First-principles data

DFT (PBEsol) gives orthorhombic SrPbO3 in Pnma a cell length a of 6.025 Å, a cell parameter along the b axis of 8.341 Å and a cell parameter along the c axis of 5.864 Å. In experiments on it, a = 5.955 Å (298 K, powder XRD, on the paper's own axes).

revPBE+D3 gives C1b MnPtSn a cell length a of 6.130 Å. As measured, MnPtSn (F-43m) has a = 6.25 Å (cubic half-Heusler, 300 K, powder XRD).

SCAN predicts that zinc-blende BP in F-43m has a cell length a of 4.525 Å. In the lab, BP (F-43m) shows a = 4.538 Å.

rVV10 predicts that rhombohedral B4C has a cell length a of 5.651 Å and a cell parameter along the c axis of 12.112 Å. As measured, it has a = 5.596, c = 12.07 Å (polycrystal, fibers made from carbon fiber, average of several samples, X-ray diffraction).

DFT-LDA predicts that NaCl-type SmS (4f electrons in the valence) has a cell length a of 5.627 Å. In the lab, it shows a = 5.97 Å.

MS2 predicts that M'-YTaO4 in P2/c has a cell length a of 5.111 Å, a cell parameter along the b axis of 5.457 Å, a cell parameter along the c axis of 5.296 Å and a ∠(a, c) of 96.69 degrees. Experimentally, YTaO4 (P2/c) has a = 5.295, b = 5.46, c = 5.108 Å (M' monoclinic, 300 K, P2/a setting, powder XRD, on the paper's own axes).

MS2 predicts that LaCu2 in P6/mmm, No. 191 has a cell length a of 4.273 Å and a cell parameter along the c axis of 3.810 Å. Experiment gives LaCu2 (P6/mmm) a = 4.346, c = 3.807 Å (diffraction).

LAK gives hexagonal Sc3In in P6_3/mmc, No. 194 a cell length a of 6.488 Å and a cell parameter along the c axis of 5.289 Å. In experiments on Sc3In (P63/mmc), a = 6.421, c = 5.183 Å (diffraction).

rev-vdW-DF2 gives MgIn2S4 in Imma a cell length a of 7.678 Å, a cell parameter along the b axis of 7.600 Å and a cell parameter along the c axis of 10.753 Å.

r2SCANh gives BaSm2ZnO5 in Pnma, No. 62 a cell length a of 12.537 Å, a cell parameter along the b axis of 5.797 Å and a cell parameter along the c axis of 7.196 Å. In the lab, it shows a = 7.204, b = 12.588, c = 5.812 Å (orthorhombic green phase (BaY2CuO5 type), (Pbnm setting, x-ray powder Rietveld refinement, on the paper's own axes).

revTPSS gives Nb2AlC MAX phase a cell length a of 3.095 Å and a cell parameter along the c axis of 13.908 Å. Experiment gives Nb2AlC (P63/mmc) a = 3.1, c = 13.8 Å (MAX phase).

DFT (PBE) gives rock-salt SrS in Fm-3m, No. 225 a cell length a of 6.061 Å. As measured, SrS (Fm-3m) has a = 6.02 Å (298 K).

DFT (PBE) predicts that beta-Ba2TiO4 has a cell length a of 6.211 Å, a cell parameter along the c axis of 11.959 Å and a ∠(a, c) of 117.46 degrees.

DFT (PBEsol) predicts that orthorhombic BeSiN2 has a cell length a of 4.973 Å, a cell parameter along the b axis of 5.741 Å and a cell parameter along the c axis of 4.673 Å. As measured, it has a = 4.977, b = 5.747, c = 4.674 Å (diffraction, on the paper's own axes).

revTPSS gives CTGS (Ca3Ga3TaSi2O14) a cell length a of 8.118 Å and a cell parameter along the c axis of 5.011 Å. Experimentally, Ca3Ga3TaSi2O14 (P321) has a = 8.108, c = 4.985 Å (293 K, diffraction).

revPBE+D3 predicts that Mo in Im-3m has a cell length a of 3.114 Å. In the lab, it shows a = 3.147 Å (bcc, powder, 298 K, filings annealed 1000 C for 3 h).

AM05 predicts that cubic NaClO3 has a cell length a of 6.693 Å. Measurements on it find a = 6.583 Å (cubic).

optB88-vdW gives monoclinic Cu2GeS3 in Cc, No. 9 a cell length a of 6.495 Å, a cell parameter along the b axis of 11.332 Å, a cell parameter along the c axis of 6.536 Å and a ∠(a, c) of 109.07 degrees. Experiment gives Cu2GeS3 (Cc) a = 5.3 Å (on the paper's own axes).

MS2 predicts that CsOH in Cmc2_1, No. 36 has a cell length a of 4.345 Å, a cell parameter along the b axis of 11.441 Å and a cell parameter along the c axis of 4.495 Å.

HSE06+D3 predicts that Tl6SeI4 in P4/mnc has a cell length a of 9.000 Å and a cell parameter along the c axis of 9.588 Å. When it is measured, a = 9.178, c = 9.675 Å (diffraction).

BEEF-vdW gives goslarite (ZnSO4·7H2O) a cell length a of 6.868 Å, a cell parameter along the b axis of 12.048 Å and a cell parameter along the c axis of 12.398 Å.

DFT (PBEsol) predicts that ε-FeSi has a cell length a of 4.403 Å. In experiments on it, a = 4.488 Å (cubic B20 (FeSi type), powder X-ray diffraction with Rietveld refinement).

MS2 gives orthorhombic CaGeO3 perovskite a cell length a of 5.278 Å, a cell parameter along the b axis of 7.440 Å and a cell parameter along the c axis of 5.258 Å. Experiment gives CaGeO3 (Pnma) a = 5.27 Å (single crystal, 295 K, single-crystal XRD, on the paper's own axes).

LAK predicts that CuAs2O4 in P42/mbc has a cell length a of 8.756 Å and a cell parameter along the c axis of 5.614 Å. Experimentally, CuAs2O4 (P42/mbc) has a = 8.57 Å (trippkeite, X-ray powder diffraction).

vdW-DF-cx gives NaSmP2S6 in P2_1/c, No. 14 a cell length a of 11.514 Å, a cell parameter along the b axis of 7.299 Å, a cell parameter along the c axis of 10.990 Å and a ∠(a, c) of 111.52 degrees.

r2SCANh gives Sr2SnS3F2 in Pnma, No. 62 a cell length a of 5.961 Å, a cell parameter along the b axis of 18.863 Å and a cell parameter along the c axis of 5.971 Å. Measurements on Sr2SnS3F2 (Pnma) find a = 5.936, b = 18.842, c = 5.949 Å (diffraction, on the paper's own axes).

vdW-DF2 gives LiZnN in F-43m, No. 216 a cell length a of 5.030 Å. Experimentally, it has a = 4.877 Å (C1_b, ordered).

r2SCAN-L gives orthorhombic PdS2 in Pbca a cell length a of 5.496 Å, a cell parameter along the b axis of 5.589 Å and a cell parameter along the c axis of 7.946 Å. In experiments on it, a = 5.46, b = 5.541, c = 7.531 Å (powder, on the paper's own axes).

vdW-DF-cx predicts that YAu3 in Pmmn, No. 59 has a cell length a of 4.974 Å, a cell parameter along the b axis of 6.089 Å and a cell parameter along the c axis of 5.092 Å.

optB86b-vdW predicts that BaMgF4 in Cmc2_1, No. 36 has a cell length a of 4.136 Å, a cell parameter along the b axis of 14.544 Å and a cell parameter along the c axis of 5.834 Å. Experimentally, it has a = 4.129, b = 14.513, c = 5.818 Å (295 K, powder X-ray diffraction, on the paper's own axes).

r2SCAN+D3 gives CaMn2O4 marokite a cell length a of 3.146 Å, a cell parameter along the b axis of 9.897 Å and a cell parameter along the c axis of 9.649 Å. Measurements on CaMn2O4 (Pbcm) find a = 3.158, b = 9.992, c = 9.674 Å (orthorhombic postspinel, 300 K, Pbcm setting, powder XRD, on the paper's own axes).

B3LYP gives UB4 in P4/mbm, No. 127 a cell length a of 7.162 Å and a cell parameter along the c axis of 4.054 Å. Experimentally, UB4 (P4/mbm) has a = 7.075, c = 3.979 Å (UB4 type, X-ray diffraction).